crystal	space group	case	method	remark	result	lab value
orthorhombic Nb1 Si1 Ta1	Fmmm	substitutional zirconium on the tantalum site, 1 in 12	r²SCAN	-	substitution energy E_sub -0.13 eV	-
rhombohedral Co2 Ni1 Ta1(0001)	R-3m	12.3 Å film	PBEsol+DMFT	-	largest paramagnetic-state d-shell local moment at long times 0.474 μ_B; maximum equal-time d-shell moment 1.499 μ_B; mass enhancement factor 1.667	-
monoclinic Au1 Pd6 Sb2	C2/m	-	GGA-PBEsol	without LO-TO splitting	maximum zone-center phonon frequency (no LO-TO splitting) 201 cm-1	-
orthorhombic Cr1 In2 O8 Te1(0 1 0)	Cmmm	3.4 Å film	MS0	doubtful: it includes the strain energy of another functional's geometry	surface energy 0.84 J m-2	-
Al5 Cu4 Rh1	-	(110)-oriented slab, about 9 Å thick ({310} on the underlying cubic axes), with Ni for the outermost Cu	GGA-PBEsol	-	work function φ 4.37 eV	-
hexagonal Al1 Fe3(10-11)	P63/mmc	9.0 Å film	MEAM (force field)	-	surface energy 2.19 J m-2	-
tetragonal SrTiO3	I4/mcm	K substituting for Ti, 1 in 8	r²SCAN	-	substitution energy E_sub 14.17 eV	-
orthorhombic Al4 C1 O4	Cmc21	substitutional lead on the aluminum site (site 3 of 3), 12.5% Pb	N12	-	M_tot per cell 1 μ_B; highest spin magnetic moment among all atomic sites 0.291 μ_B	-
monoclinic Mo1 Re1 S4	C2/m	-	r2SCAN+D3(BJ)	-	average spacing between neighboring layers 6.031 Å	-
AlN	Fm-3m	As substituting for N, 1 in 27	r²SCAN	-	calculated max. energy gap near EF 3.971 eV; calculated HOMO-LUMO gap 3.971 eV	undoped AlN (adamantine, P63mc): band gap 6.2 eV (300 K)
tetragonal Ho1 Mn2 Si2	I4/mmm	-	SCAN+rVV10	-	volume 15.3 Å^3/atom	volume 15.93 Å³/atom (diffraction)
KCN	Pmmn	(001) surface, 10.5 Å film	r2SCAN+rVV10	-	E_vac − E_CBM 1.47 eV	-
tetragonal Nb7 Ru1(1 0 0)	I4/mmm	11.4 Å film	GAM	doubtful: it includes the strain energy of another functional's geometry	surface energy 2.73 J m-2	-
hexagonal Si1 Sn3 Zr5	P63/mcm	neutral tin vacancy defect, 36-atom cell	r2SCAN+SOC	-	density of states within about 0.4 eV of the Fermi energy 0.624 states/eV per atom	-
monoclinic Al8 Mo1 W2	C2/m	substitutional cadmium on the aluminum site (next to 7 Al and 5 W), 1 in 24	SevenNet-0 (machine-learned potential)	doubtful: it relaxed to a cell whose proportions differ from the given one's by over 8%	substitution energy E_sub 1.51 eV	-
WSnS4	Cm	sheet, 1 layer	r²SCAN	-	density of states within about 0.2 eV of the Fermi energy 0.269 states/eV per atom	-